Zr4GaAl (P4/mcc, no. 124), gallium-site lead, 1 out of 4; PBEsol; density of electronic states g(E) within roughly 0.4 eV on either side of the Fermi level 1.050 states/eV per atom
BaPtGaSn2 (I4mm, no. 107), barium-site yttrium, 1 out of 5; r²SCAN; density of electronic states g(E) within roughly 0.4 eV on either side of the Fermi level 0.307 states/eV per atom
CuInSiSe4 (I-4, no. 82), neutral copper on the indium site, supercell of 35 atoms; HSE06; computed largest energy gap near the Fermi level 1.885 eV; computed E_gap (HOMO-LUMO) 0.000 eV
Hf3Ti5N8 (R-3m, no. 166); PBEsol; formation enthalpy -1.9 eV atom⁻¹
Ti2AlC MAX phase, titanium-site bismuth, 1 out of 16; MS1; density of electronic states g(E) within roughly 0.4 eV on either side of the Fermi level 0.387 states/eV per atom
SrTe (P63/mmc), (10-10) surface, 11.9 Å film; HSE06; computed bandgap energy 2.6 eV [experiment: bulk SrTe (Fm-3m): smallest direct gap = 3.6 eV (optical spectroscopy)]
BaCaCdAs2(100) surface (Cmc21, no. 36), 8.8 Å slab; PBEsol; surface energy 0.9 J/m^2
PtPd2Ni5 (Pmm2, no. 25), neutral palladium on the platinum site, vs. pure elements, 32 atoms/cell; r2SCAN+rVV10 (remark: doubtful: it includes the strain energy of another functional's geometry); formation energy E_f 0.3 eV
TaNi4P2 (P42/mnm, no. 136); PBEsol+DMFT; largest long-lived d-shell local moment in the paramagnetic state 0.055 μ_B; maximum instantaneous local moment of a d shell 0.984 μ_B
Mn2CoAl2B2(100) surface (Cmmm, no. 65), 4.3 Å slab; HSE06; WF 4.4 eV
Rh2WO6(001) surface (P42/mnm, no. 136), 4.5 Å slab; HSE06; computed bandgap energy 1.4 eV
Ti5Co4Al(110) surface (P4/mmm, no. 123), 6.1 Å slab; PBEsol; nearest-neighbor distance averaged over all atoms 2.463 Å; distance between the top and bottom atomic planes of the slab 4.382 Å; smallest interatomic separation 2.333 Å
PdNiSb (F-43m, no. 216), antimony-site lead, 1 out of 8; PET-MAD-S 1.6 (machine-learned potential); substitutional energy 0.8 eV
Ti4NbMo3C4 (R3m, no. 160), neutral niobium on the titanium site (site 2 of 2), vs. pure elements, 24 atoms/cell; r2SCAN+SOC (remark: doubtful: it includes the strain energy of another functional's geometry); formation energy E_f 0.4 eV
Y2Pt3CuGa4 (C222, no. 21), yttrium-site lutetium, 1 out of 6; r²SCAN; density of electronic states g(E) within roughly 0.4 eV on either side of the Fermi level 0.486 states/eV per atom
CaCuO2 (P4/mmm), K substituting for Ca, 1 in 8; r²SCAN; density of electronic states g(E) within roughly 0.4 eV on either side of the Fermi level 0.212 states/eV per atom
ZrTa4C5 (I4/mmm, no. 139), neutral missing zirconium atom, supercell of 50 atoms; r²SCAN; density of electronic states g(E) within roughly 0.4 eV on either side of the Fermi level 0.270 states/eV per atom
cubic perovskite barium tin oxide, tin-site sodium, 1 out of 8; r²SCAN; total spin moment m_s of the cell 3 μ_B; largest local magnetic moment (spin contribution) 0.233 μ_B
H2InAsO5 (P-1), Sn substituting for As, 1 in 4; AM05; total spin moment m_s of the cell 1 μ_B; largest local magnetic moment (spin contribution) 0.533 μ_B
Hf3Zr2S2Se8 (Cm, no. 8), atomically thin sheet, 1 ML; TM; valence band maximum below the vacuum level 5.8 eV
CuZnBi (Cmcm, no. 63), atomically thin sheet, 1 ML; r²SCAN (remark: doubtful); WF 3.9 eV
indium(III) antimonide (Cmcm, no. 63); LAK; density of electronic states g(E) within roughly 0.4 eV on either side of the Fermi level 0.364 states/eV per atom
Ru7B3 (P63mc), P substituting for B, 16.7% P; HSE06; density of electronic states g(E) within roughly 0.4 eV on either side of the Fermi level 0.660 states/eV per atom
β-tungsten diphosphide, tungsten-site lithium, Li doping level: 8.33%; r²SCAN; density of electronic states g(E) within roughly 0.4 eV on either side of the Fermi level 0.204 states/eV per atom